Simulation summary

PET-OMAD-S (machine-learned potential) gives CuMgS<sub>2</sub> (space group C2/m) a bulk modulus B of 63 GPa.
SevenNet-0 (machine-learned potential) gives NbAs (niobium monoarsenide) (space group I4<sub>1</sub>md) (lattice fixed to that of NbP) a bulk modulus B of 222 GPa. In experiments on NbAs (tetragonal, I41md), the bulk modulus is 179.6 GPa (powder, 300 K, high-pressure XRD).
DFT-LDA gives Na3As-type trisodium phosphide a bulk modulus B of 30 GPa. As measured, Na3P (P63/mmc) has a bulk modulus of 26.5 GPa (hexagonal Na3As-type, powder, 300 K, XRD pressure-volume data).
SevenNet-0 (machine-learned potential) predicts that Fe<sub>5</sub>Ni<sub>3</sub> (space group Cmmm) has a bulk modulus B of 179 GPa.
DFT (PBE) gives PtAu (space group P4/mmm) a bulk modulus B of 189 GPa.
optB86b-vdW predicts that face-centered cubic nickel has a bulk modulus B of 210 GPa. When it is measured, the bulk modulus is 190 GPa (adiabatic).
DFT-LDA gives fcc metallic silver a bulk modulus B of 139 GPa. Experimentally, it has a bulk modulus of 102 GPa.
PET-MAD-S 1.6 (machine-learned potential) predicts that PtCu3Al6 (space group Pm) has a bulk modulus B of 121 GPa.
MACE-MPA-0 (machine-learned potential) predicts that ordered In<sub>0.2</sub>Ga<sub>0.6</sub>Al<sub>0.2</sub>Sb (space group Imm2) has a bulk modulus B of 48 GPa.
DFT (PBEsol) predicts that vacancy-ordered double perovskite Cs2SnCl6 (space group Fm-3m) has a bulk modulus B of 11 GPa.
SCAN predicts that body-centered cubic elemental tantalum has a bulk modulus B of 212 GPa. Experimentally, Ta (Im-3m) has a bulk modulus of 196 GPa (298 K).
SevenNet-0 (machine-learned potential) predicts that BaAlGaO<sub>3</sub>Cl<sub>2</sub> (space group P-62c) has a bulk modulus B of 43 GPa.
PET-MAD-S 1.6+D3(BJ) (machine-learned potential) predicts that ordered Cd<sub>0.25</sub>Zn<sub>0.75</sub>S<sub>0.75</sub>Se<sub>0.25</sub> (space group P3m1) has a bulk modulus B of 69 GPa.
r2SCAN meta-GGA gives CuAu-ordered GaP<sub>0.5</sub>As<sub>0.5</sub> a bulk modulus B of 84 GPa.
DFT (PBEsol) predicts that AlSb (space group F-43m) has a bulk modulus B of 54 GPa. When AlSb (F-43m) is measured, the bulk modulus is 58 GPa (zincblende).
MACE-MPA-0 (machine-learned potential) gives Ga<sub>2</sub>BP<sub>3</sub> (space group P3m1) a bulk modulus B of 90 GPa.
PET-OMAD-S (machine-learned potential) predicts that In2Ga2AsSb3 (space group R3m) has a bulk modulus B of 46 GPa.
PET-MAD-S 1.6 (machine-learned potential) gives sulvanite copper niobium sulfide (space group P-43m) a bulk modulus B of 40 GPa.
DFT (PBEsol) gives ordered Hg<sub>0.25</sub>Zn<sub>0.75</sub>S<sub>0.5</sub>Se<sub>0.5</sub> (space group P3m1) a bulk modulus B of 66 GPa.
MACE-MPA-0+D3(BJ) (machine-learned potential) gives ordered LuInAl<sub>0.5</sub>Ga<sub>0.5</sub>N<sub>3</sub> (space group Pm) a bulk modulus B of 205 GPa.
PBE+D3(BJ) gives GeSe2 (space group P-3m1) a bulk modulus B of 36 GPa.
MACE-MPA-0 (machine-learned potential) gives CaIn (space group Pm-3m) a bulk modulus B of 31 GPa.
r2SCAN meta-GGA gives cubic perovskite lead metastannate a bulk modulus B of 177 GPa.
DFT-LDA gives AlB2-type magnesium diboride a bulk modulus B of 161 GPa. Measurements on it find a bulk modulus of 151 GPa.